* Rb2ZnCl4 (rubidium tetrachlorozincate) (I4/mmm, #139): PBEsol volume 28 Å³ per atom; vs experimental value: Rb2ZnCl4 (Pnma): volume = 30.66 Å³/atom (diffraction)
* Sr2Mg2Pd2SnGe3 (C2): HISS volume 22 Å³ per atom
* ordered Ga0.2Al0.8P0.2As0.8 (Imm2, #44), P = 6 GPa: r²SCAN volume 21 Å³ per atom
* NbNi2Al3 (P4/mmm, #123): GAM volume 13 Å³ per atom
* LiN3 (lithium azide) (R-3m, #166): r²SCAN+D4 volume 11 Å³ per atom
* HfV4W (F-43m, #216): r²SCAN+SOC volume 15 Å³ per atom
* KBrF2 (P63/mmc, #194): r²SCAN volume 24 Å³ per atom
* SrGa2Te4 (I422, #97): r²SCAN volume 34 Å³ per atom; vs experimental value: SrGa2Te4 (Cccm): volume = 32.54 Å³/atom (diffraction)
* Hf6Nb2WIn3 (Cmmm, #65): HSE06 volume 21 Å³ per atom
* HF (hydrogen fluoride) (Cmc21, #36), P = 1 GPa: rVV10 (remark: doubtful: two programs disagree under rVV10) volume 8 Å³ per atom
* TaMoCo2 (Pmmm, #47): r²SCAN volume 13 Å³ per atom
* Zn6TiO8 (Fm-3m), +1.5% uniaxial strain along [111]: PET-OMat-S (machine-learned potential) volume 11 Å³ per atom
* Zn3MoO6 (R3): r²SCAN volume 11 Å³ per atom
* rhombohedral sulphur (R-3, #148), P = 1 GPa: rVV10 volume 22 Å³ per atom; vs experimental value: S (R-3) at ambient pressure: volume = 23.56 Å³/atom (183 K, diffraction)
* BaPtSn2Si (I4mm): LDA+U volume 23 Å³ per atom
* Ti3Ge5As (C2, #5): optPBE-vdW volume 16 Å³ per atom
* Ti4GaB2S (P-6m2): r²SCAN volume 14 Å³ per atom
* ScGaAlN3 (P-3m1, #164): r²SCAN+SOC volume 10 Å³ per atom
* LaGa2Cu3O6 (C2/m, #12): HSE06 volume 13 Å³ per atom
* LiRh2In (Fm-3m, #225): vdW-DF-cx volume 15 Å³ per atom
* AlB6N4P3 (R3m, #160), -1.5% (0001) biaxial strain: HSE06 volume 9 Å³ per atom
* ordered Ge0.75Sn0.25S0.75Se0.25 (R3m, #160): PET-OMAD-S (machine-learned potential) volume 21 Å³ per atom
* GeCl2 (Pnma): SCAN+rVV10 volume 29 Å³ per atom
* PtZnC4N4 (P42/mcm): PET-MAD-S 1.6 (machine-learned potential) volume 19 Å³ per atom
* BaSr5SSe3Te2 (Cm): SevenNet-0 (machine-learned potential) volume 34 Å³ per atom
* roquesite (copper indium sulfide): AM05 volume 21 Å³ per atom; vs experimental value: volume = 21.04 Å³/atom (diffraction)
* ZrMoNiSi3 (Amm2, #38): PBEsol volume 15 Å³ per atom
* LuScZnIn (I4/mmm, #139), -1.5% (110) biaxial strain: HSE06 volume 22 Å³ per atom
* WZrS2Se2 (P3m1, #156): optB88-vdW volume 22 Å³ per atom
* TiMoP2 (P-3m1, #164): HISS volume 14 Å³ per atom
* Na3Li2InO4 (C2, #5): vdW-DF-cx volume 14 Å³ per atom
* ordered Mg0.5Cd0.25Hg0.25Te (Pm, #6): PBEsol+D3(BJ) volume 31 Å³ per atom